{"formula": "akimotoite (magnesium metasilicate)", "sg": "R-3", "case": "magnesium-site yttrium (Y_Mg), on 1 of 8 sublattice sites", "experimental value": "undoped MgSiO3 (enstatite, Pbca): band gap 8.8 eV (300 K, normal-incidence specular reflectance)", "xc": "r2SCAN+D3(BJ)-ATM", "calculated widest DOS gap near the Fermi level EF [eV]": 6.717}
{"formula": "SrAg2SnS3Se", "sg": "P1", "case": "neutral sulfur interstitial (S_i), supercell size: 32 atoms", "xc": "PBEsol+D3", "calculated widest DOS gap near the Fermi level EF [eV]": 0.426, "calculated energy of the lowest unoccupied state relative to the highest occupied state [eV]": 0.426}
{"formula": "M'-YTaO4", "sg": "P2/c", "case": "Na substituting for Y, 1 in 4", "experimental value": "YTaO4 (P2/c): optical gap 5.1 eV (at an unstated temperature, from absorption and luminescence, on a powder)", "xc": "DFT (PBEsol)", "calculated widest DOS gap near the Fermi level EF [eV]": 3.874, "calculated energy of the lowest unoccupied state relative to the highest occupied state [eV]": 0.000}
{"formula": "PtSnS", "sg": "Pca21", "xc": "GW (G0W0 from r2SCAN)", "calculated widest DOS gap near the Fermi level EF [eV]": 1.200, "calculated energy of the lowest unoccupied state relative to the highest occupied state [eV]": 1.200}
{"formula": "α-B", "sg": "R-3m", "experimental value": "B (phase not stated): band gap 1.55 eV (298 K)", "xc": "DFT (PBEsol)", "calculated widest DOS gap near the Fermi level EF [eV]": 1.339, "calculated energy of the lowest unoccupied state relative to the highest occupied state [eV]": 1.339}
{"formula": "MgVO3", "sg": "Cmcm", "case": "vanadium-site zinc (Zn_V), 8.33% Zn substitution", "xc": "DD-r2SCANH", "remark": "doubtful", "calculated widest DOS gap near the Fermi level EF [eV]": 2.820}
{"formula": "HfSnS4", "sg": "C2/m", "xc": "DD-PBE0", "calculated widest DOS gap near the Fermi level EF [eV]": 1.024, "calculated energy of the lowest unoccupied state relative to the highest occupied state [eV]": 1.024}
{"formula": "zirconium(IV) fluoride", "sg": "I41/amd", "xc": "hybrid DFT (HSE06)", "calculated widest DOS gap near the Fermi level EF [eV]": 8.112, "calculated energy of the lowest unoccupied state relative to the highest occupied state [eV]": 8.112}
{"formula": "CaC2-type barium dioxide", "case": "barium-site scandium (Sc_Ba), 8.33% Sc substitution", "xc": "r2SCAN0", "calculated widest DOS gap near the Fermi level EF [eV]": 3.895, "calculated energy of the lowest unoccupied state relative to the highest occupied state [eV]": 3.895, "cell spin magnetic moment [Bohr magnetons]": 1, "largest on-site spin moment [Bohr magnetons]": 0.745}
{"formula": "ZnInF5", "sg": "C2/c", "case": "neutral vacancy on the fluorine sublattice (V_F) (site 2 of 3), supercell size: 28 atoms", "xc": "DFT (r2SCAN)", "calculated widest DOS gap near the Fermi level EF [eV]": 3.335, "calculated energy of the lowest unoccupied state relative to the highest occupied state [eV]": 0.000}
{"formula": "fergusonite yttrium orthoniobate", "sg": "C2/c", "experimental value": "band gap 4.1 eV", "xc": "DD-RSH-CAM", "calculated widest DOS gap near the Fermi level EF [eV]": 6.590, "calculated energy of the lowest unoccupied state relative to the highest occupied state [eV]": 6.590}
{"formula": "Zn2SnSiAs4", "sg": "I-4", "case": "silicon-site gallium (Ga_Si), on 1 of 4 sublattice sites", "xc": "hybrid DFT (HSE06)", "calculated widest DOS gap near the Fermi level EF [eV]": 1.217, "calculated energy of the lowest unoccupied state relative to the highest occupied state [eV]": 0.000}
{"formula": "In3GaSe2S2", "sg": "P3m1", "case": "neutral vacancy on the indium sublattice (V_In) (site 2 of 6), supercell size: 48 atoms", "xc": "DD-r2SCANH", "calculated widest DOS gap near the Fermi level EF [eV]": 0.919, "calculated energy of the lowest unoccupied state relative to the highest occupied state [eV]": 0.000}
{"formula": "Zn7S3Se4", "sg": "R3m", "case": "selenium-site phosphorus (P_Se) (site 2 of 4), on 1 of 12 sublattice sites", "xc": "r2SCAN+rVV10", "remark": "doubtful: the moment doesn't fit the electron count, so bands are partly filled on this k-mesh", "calculated widest DOS gap near the Fermi level EF [eV]": 1.624, "calculated energy of the lowest unoccupied state relative to the highest occupied state [eV]": 0.000}
{"formula": "Zn2Sn2As3Sb", "sg": "C2", "xc": "hybrid DFT (HSE06)", "calculated widest DOS gap near the Fermi level EF [eV]": 0.490, "calculated energy of the lowest unoccupied state relative to the highest occupied state [eV]": 0.490}
{"formula": "copper selenophosphate", "sg": "I-42m", "case": "phosphorus-site tin (Sn_P), on 1 of 5 sublattice sites", "experimental value": "undoped Cu3PSe4 (Pmn21): band gap 1.4 eV (powder, 295 K, diffuse reflectance)", "xc": "r2SCAN+D3(BJ)", "calculated widest DOS gap near the Fermi level EF [eV]": 0.219, "calculated energy of the lowest unoccupied state relative to the highest occupied state [eV]": 0.000}
{"formula": "CN", "sg": "Pnnm", "case": "nitrogen-site beryllium (Be_N), 6.25% Be substitution", "xc": "DD-PBE0", "calculated widest DOS gap near the Fermi level EF [eV]": 2.629, "calculated energy of the lowest unoccupied state relative to the highest occupied state [eV]": 1.437, "cell spin magnetic moment [Bohr magnetons]": 1, "largest on-site spin moment [Bohr magnetons]": 0.193}
{"formula": "MgCd5S5Se", "sg": "P3m1", "xc": "DSH", "calculated widest DOS gap near the Fermi level EF [eV]": 2.410, "calculated energy of the lowest unoccupied state relative to the highest occupied state [eV]": 2.410}
{"formula": "Cs2Al2P2O9", "sg": "P-1", "case": "neutral vacancy on the phosphorus sublattice (V_P), supercell size: 45 atoms", "xc": "hybrid DFT (HSE06)", "calculated widest DOS gap near the Fermi level EF [eV]": 2.856, "calculated energy of the lowest unoccupied state relative to the highest occupied state [eV]": 2.584, "cell spin magnetic moment [Bohr magnetons]": 1, "largest on-site spin moment [Bohr magnetons]": 0.636}
{"formula": "α-nickel(II) molybdate", "experimental value": "band gap 2.2 eV", "xc": "DFT-LDA", "calculated widest DOS gap near the Fermi level EF [eV]": 0.687, "calculated energy of the lowest unoccupied state relative to the highest occupied state [eV]": 0.687}
{"formula": "Sn3Br2I4", "sg": "P-3m1", "xc": "hybrid DFT (HSE06)", "calculated widest DOS gap near the Fermi level EF [eV]": 2.288, "calculated energy of the lowest unoccupied state relative to the highest occupied state [eV]": 2.288}
{"formula": "Cd3ZnS4", "sg": "R3m", "case": "zinc-site mercury (Hg_Zn), on 1 of 4 sublattice sites", "xc": "hybrid DFT (HSE06)", "calculated widest DOS gap near the Fermi level EF [eV]": 2.066, "calculated energy of the lowest unoccupied state relative to the highest occupied state [eV]": 2.066}
{"formula": "HgZn6Te7", "sg": "P1", "case": "As substituting for Te (site 1 of 7), 1 in 14", "xc": "DFT-LDA", "calculated widest DOS gap near the Fermi level EF [eV]": 0.615, "calculated energy of the lowest unoccupied state relative to the highest occupied state [eV]": 0.000}
{"formula": "stannite Cu2HgSnSe4", "experimental value": "band gap 0.17 eV (stannite, 300 K, direct)", "xc": "HISS", "calculated widest DOS gap near the Fermi level EF [eV]": 0.656, "calculated energy of the lowest unoccupied state relative to the highest occupied state [eV]": 0.656}